- willemite-II trisilicon tetranitride: PBEsol E_f -1.17 eV per atom; vs lab value: Si3N4 (phase not stated): formation enthalpy -787.8 kJ/mol (298.15 K)
- AlGa₂InSb₄ (Pmm2): PBEsol E_f -0.10 eV per atom
- Bi₂NbSbSe₁₄Y₄ (C2/m): PBEsol (remark: doubtful: it includes the strain energy of another functional's geometry) E_f -0.92 eV per atom
- MoReS₂Se₂ (P3m1): optB88-vdW E_f -0.57 eV per atom
- PbSi₅ (P3m1): PET-OMat-S (machine-learned potential) E_f 0.25 eV per atom
- PtCu3 (R-3m): PET-OMat-S (machine-learned potential) E_f -0.07 eV per atom; vs lab value: PtCu3 (Pm-3m): formation enthalpy -43.19 kJ/mol (powder, direct synthesis calorimetry)
- GeSi₄Sn₃ (Cm): MACE-MPA-0 (machine-learned potential) E_f 0.13 eV per atom
- NbS₃SeSn (P3m1): LDA (remark: doubtful: it includes the strain energy of another functional's geometry) E_f -0.73 eV per atom
- B₂CoFe (Pmc2₁): PBEsol E_f -0.45 eV per atom
- Hf₂Si₄VW (Pmmm): r2SCAN (remark: doubtful: it includes the strain energy of another functional's geometry) E_f -0.18 eV per atom
- Cu₇InO₄ (C2/m): PBE+D4 (remark: doubtful: it includes the strain energy of another functional's geometry) E_f -0.38 eV per atom
- La2Ta2O9 (C2/m): PBEsol E_f -2.89 eV per atom